orthorhombic PuIn2 (Cmmm) / PBEsol (remark: not the ground state) / mean atomic volume 23.7 Å³ per atom
tetragonal Cu5Zn2Ga (I4/mmm) / r²SCAN / mean atomic volume 12.3 Å³ per atom
monoclinic SnPTe3 (P2_1/m) / PBEsol / mean atomic volume 29.1 Å³ per atom
monoclinic VAg5 (P2/m) / SevenNet-0 (machine-learned potential) / mean atomic volume 17.4 Å³ per atom
Sc4In2GaN7 (I4mm), +2.4% uniaxial strain along [001] / r²SCAN / mean atomic volume 11.7 Å³ per atom
beta-GaS (P63/mmc) / SevenNet-0+D3(BJ) (machine-learned potential) / mean atomic volume 21.2 Å³ per atom [expt.: volume = 21.57 Å³/atom (diffraction)]
tetragonal NaLaZr2O6 (P4/mmm) / PBEsol / mean atomic volume 13.7 Å³ per atom
cubic Rb3SF (Pm-3m) / WC / mean atomic volume 29.2 Å³ per atom
MgPbSnSe3 (P3m1) / PBEsol / mean atomic volume 25.2 Å³ per atom
triclinic CaGe2O5, +3% isotropic strain within the (010) plane / rigid-ion Morse (force field) / mean atomic volume 12.3 Å³ per atom [expt.: unstrained CaGe2O5 (P-1): volume = 11.35 Å³/atom (diffraction)]
Ti2HgBr4 (C2/m) / r2SCAN+rVV10 / mean atomic volume 27.6 Å³ per atom
orthorhombic Cs4Hg2AsSb (Amm2) / r²SCAN / mean atomic volume 46.1 Å³ per atom
rhombohedral Sc2TiSbO6 (R3) / PBEsol / mean atomic volume 12.1 Å³ per atom
Cs3NbSe2Te2 (Fmm2) / r2SCAN+rVV10+SOC / mean atomic volume 43.7 Å³ per atom
TaNi2 (Fd-3m) / r²SCAN / mean atomic volume 12.6 Å³ per atom [expt.: TaNi2 (I4/mmm): volume = 13.11 Å³/atom (diffraction)]
CI3F3Si (C2/m) / rVV10 / mean atomic volume 27.8 Å³ per atom
monoclinic BiBr3 (bismuth bromide) (P2_1/c), +0.5% axial strain in the [010] direction / rev-vdW-DF2 / mean atomic volume 35.6 Å³ per atom [expt.: unstrained BiBr3 (C2/m): volume = 36.37 Å³/atom (diffraction)]
rhombohedral PbS (lead sulfide) (R3m) / PET-OMat-S (machine-learned potential) / mean atomic volume 33.0 Å³ per atom [expt.: PbS (Fm-3m): volume = 25.91 Å³/atom (150 K, diffraction)]
tetragonal Fe2MnB2 (P4/mbm) / r²SCAN (remark: doubtful) / mean atomic volume 8.9 Å³ per atom
orthorhombic IrCuAl2 (Cmme) / HSEsol+SOC / mean atomic volume 13.1 Å³ per atom
rhombohedral Ta4Co7Ag (R-3m), -2% axial strain in the [1-100] direction / MACE-MPA-0 (machine-learned potential) / mean atomic volume 13.3 Å³ per atom
tetragonal NiAu8 (I4/mmm), -2% axial strain in the [100] direction / PBEsol / mean atomic volume 16.3 Å³ per atom
CS2 (Cmce), at 1.5 GPa / r2SCAN+D3(BJ) / mean atomic volume 22.4 Å³ per atom
monoclinic Co2SiGe (P2_1) / PBEsol / mean atomic volume 11.2 Å³ per atom
monoclinic CH3F (P2_1/c) / LDA / mean atomic volume 7.8 Å³ per atom
Pb3S2Se (C2/c) / WC / mean atomic volume 26.5 Å³ per atom
trigonal Hg3Zn3S4Se2 (P3m1), +0.75% axial strain in the [11-20] direction / PBEsol / mean atomic volume 23.3 Å³ per atom
α-quartz silica / BKS (force field) / mean atomic volume 12.7 Å³ per atom [expt.: volume = 12.62 Å³/atom (diffraction)]
tetragonal Ir3Pt2Al5 (P4/mmm), -2% isotropic strain within the (001) plane / MACE-MPA-0 (machine-learned potential) / mean atomic volume 13.9 Å³ per atom
monoclinic AlW5 (C2/m) / PBEsol / mean atomic volume 15.5 Å³ per atom
trigonal Ca3Sc3Sn2TaO14 (P321), at 6 GPa / PBEsol / mean atomic volume 13.1 Å³ per atom
rhombohedral CBrN (R3m) / LDA / mean atomic volume 19.7 Å³ per atom